Experiment gives SrZnO2 (Pnma) at ambient pressure a volume of 13.90 Å³/atom (diffraction). According to DFT-r2SCAN, SrZnO$_2$ (R$\bar{3}$m) (at 12 GPa) has a volume of 16.1 Å^3/atom.
According to DFT-HSE06, Rh$_2$Ni$_3$ (Immm) (remark: doubtful: the cell isn't fully relaxed) has a volume of 12.4 Å^3/atom.
According to DFT-PBEsol, CdZn$_3$Se$_4$ (Pmm2) has a volume of 23.7 Å^3/atom.
According to DFT-PBEsol, Ba$_3$Ca$_2$Bi$_2$O$_2$ (P$\bar{4}$m2) has a volume of 29.6 Å^3/atom.
In the lab, AgAlS2 (P3m1) shows a volume of 18.14 Å³/atom (diffraction). According to r2SCAN+D3(BJ)-ATM, AgAlS$_2$ (P$\bar{4}$m2) has a volume of 20.9 Å^3/atom.
According to DFT-PBEsol, Pt$_2$Au$_3$ (R$\bar{3}$m) (under biaxial strain of +2% in the (0001) plane) has a volume of 16.4 Å^3/atom.
According to WC, In5As2Sb3 (R3m) has a volume of 32.4 Å^3/atom.
In the lab, NiAsS (P213) shows a volume of 15.28 Å³/atom (diffraction). According to DFT-r2SCAN, NiAsS (Pmn21) has a volume of 15.7 Å^3/atom.
According to MACE-MPA-0 (machine-learned potential), GaAl$_2$Sb$_3$ (Imm2) has a volume of 29.9 Å^3/atom.
According to DFT-PBEsol, V2Co3Al (P4/mmm) has a volume of 11.6 Å^3/atom.
At the DFT-PBEsol level, AlNi$_4$Sb (F$\bar{4}$3m) shows a volume of 12.7 Å^3/atom.
According to MACE-MPA-0 (machine-learned potential), Y$_2$Se$_3$ (Fddd) has a volume of 29.6 Å^3/atom.
According to PET-OMat-S (machine-learned potential), Sc3AsS2 (P-3m1) has a volume of 18.7 Å^3/atom.
At the DFT-HSE06 level, Pb5SeTe4 (C2/m) shows a volume of 33.5 Å^3/atom.
At the DFT-PBEsol level, TaNbMoAu (F-43m) shows a volume of 16.9 Å^3/atom.
At the PET-OMat-S+D3(BJ) (machine-learned potential) level, W$_3$MoS$_2$Se$_6$ (P3m1) (under biaxial strain of +0.75% in the (0001) plane) shows a volume of 19.5 Å^3/atom.
At the DFT-r2SCAN level, Mg$_5$In (R32) shows a volume of 22.5 Å^3/atom.
At the DFT-PBEsol level, Y$_5$LiS$_8$ (I$\bar{4}$) shows a volume of 19.5 Å^3/atom.
At the DFT-r2SCAN level, AlB$_4$N$_5$ (R3m) (under biaxial strain of -1% in the (0001) plane) shows a volume of 6.7 Å^3/atom.
According to MACE-MPA-0 (machine-learned potential), RbCaIrH6 (F-43m) has a volume of 13.0 Å^3/atom.
At the DFT-PBEsol level, Ba$_2$MgS$_3$ (P$\bar{3}$m1) shows a volume of 26.4 Å^3/atom.
According to DFT-r2SCAN, CdZn$_2$TeSe$_2$ (Cm) has a volume of 26.5 Å^3/atom.
According to r2SCAN-L, In$_7$Al (Fm$\bar{3}$m) has a volume of 25.8 Å^3/atom.
At the rVV10 level, Cu$_2$GeCl$_6$ (R$\bar{3}$) shows a volume of 22.0 Å^3/atom.
At the r2SCAN+SOC level, TiAg$_2$Al$_3$ (Pm) shows a volume of 16.3 Å^3/atom.
According to DFT-r2SCAN, MnAu (P4/mmm) has a volume of 16.5 Å^3/atom.
At the HISS level, V$_8$Pd (I4/mmm) (at 4.5 GPa) shows a volume of 12.8 Å^3/atom.
According to DFT-r2SCAN, AgCuMgSiTe$_4$ (I$\bar{4}$) has a volume of 29.5 Å^3/atom.
According to optB88-vdW, KSr$_3$Zn$_2$ (P4mm) has a volume of 38.5 Å^3/atom.
As measured, Y2C (R-3m) has a volume of 22.71 Å³/atom (diffraction). At the optPBE-vdW level, anti-CdCl2-type Y$_2$C shows a volume of 23.0 Å^3/atom.
Measurements on Cs2AgBiCl6 (Fm-3m) find a volume of 31.43 Å³/atom (293 K, diffraction). According to r2SCAN+SOC, Cs2AgBiCl6 double perovskite (Fm-3m) has a volume of 31.6 Å^3/atom.
At the DFT (LDA) level, SiS2F5 (C2/m) shows a volume of 13.6 Å^3/atom.